First-principles data

Crystal, Symmetry, System, Method, Remark, Result, observed
C7H8N2O2, P-1, -, DFT-LDA, doubtful, mean electron effective mass 6.92 electron masses, -
SnGe5Se6, P2/m, -, HSE, -, theoretical band gap 0.00 eV, -
Ni3Sn2Sb, Cmcm, -, PET-OMat-S (machine-learned potential), -, volume 17.4 Å³ per atom, -
Ca6In2O, Fm-3m, -, SevenNet-l3i5 (machine-learned potential), -, shear modulus (Hill average) 17.52 GPa; Young's modulus (Hill average) 44.03 GPa; elastic constant C11 45.00 GPa; elastic constant C12 22.76 GPa; elastic constant C44 23.76 GPa; Poisson's ratio (Hill average) 0.257, -
V2Sn3S2Se8, P3m1, -, r2SCAN+rVV10, -, formation energy -0.57 eV per atom, -
Rb2InGaAs2O, Cm, -, HSE, -, volume 26.4 Å³ per atom, -
K2CuTlF6, Fm-3m, -, r²SCAN, -, net magnetic moment 0.04 μB per atom, -
BaNbN2O8, P-3m1, -, r²SCAN, -, density 4.049 g/cm³; mean distance to the nearest neighbour 1.546 Å; lattice constant a 4.931 Å; lattice constant c 7.523 Å; mean distance from the N site to its 4 nearest neighbours 1.381 Å, -
Zn2SSe, Cm, -, PET-OMat-S (machine-learned potential), -, energy relative to the Cm order with 44% unlike pairs 1.132 meV/atom, -
FeNi9Cu2, P4/mmm, -, GGA-PBEsol, -, density 9.298 g/cm³; mean distance to the nearest neighbour 2.457 Å; lattice constant a 3.487 Å; lattice constant c 10.44 Å; mean distance from the Ni site to its 12 nearest neighbours 2.464 Å, -
Sc6N, P-31m, -, HSE, -, theoretical band gap 0.00 eV, -
SrAgAs, I41md, -, HSE, -, formation energy -0.82 eV per atom, -
HfSn5N8, R-3m, -, r²SCAN, -, volume 13.2 Å³ per atom, -
LiLuCl4, I41/a, "+2.4% biaxial strain in the (100) plane, other dimensions held", r²SCAN, -, "energy relative to the unstrained cell 7.096 meV/atom; mean in-plane stress, positive in tension 2.162 GPa", -
trigonal elemental selenium, P3121, sheared by +3% between the [11-20] and [0001] axes, rev-vdW-DF2, doubtful: it relaxed to a cell whose proportions differ from the given one's by over 8%, onset of strong absorption (10 per μm) 1.089 eV; reflectance at 589 nm 56.60 %; refractive index at 589 nm 5.955; extinction coefficient at 589 nm 2.552; refractive index at 193 nm 1.368; extinction coefficient at 193 nm 1.264, "unstrained Se (P3121): refractive index 2.5 (in the basal plane, 300 K)"
CaBePH, P3m1, -, GGA-PBEsol, -, static dielectric constant 14.7, -
Ca2CdO3, C2/c, -, HSE, -, formation energy -2.39 eV per atom, -
CuAs2O4, P42/mbc, +1.5% biaxial strain in the (110) plane, PBE0, -, net magnetic moment 0.14 μB per atom, "unstrained CuAs2O4 (tetragonal trippkeite (schafarzikite type), P42/mbc): saturation moment per atom 0.15 μB (1.85 K, SQUID magnetization)"
Cd2OSe, I-42d, at 4 gigapascals, HSE, -, volume 20.8 Å³ per atom, -
LiVPO5, Pnma, -, DFT-LDA, -, largest spin moment on one atom 0.939 μB, -
IrPtCuAl3, Pmm2, -, GGA-PBEsol, -, density of states within about 0.2 eV of the Fermi level 0.513 states/eV per atom, -
Tm3PbSi, Pm-3m, -, r²SCAN, -, net magnetic moment 0.98 μB per atom, -
NiAs-type aluminium arsenide, -, uniaxial strain ∥ [0001]: -1%, LDA+SOC, -, density of states within about 0.2 eV of the Fermi level 0.178 states/eV per atom; mean Fermi velocity 7.126 10⁵ m/s, -
MgZr2Pt9, P4/mmm, +2% biaxial strain parallel to (110), HSEsol, -, volume 15.8 Å³ per atom, -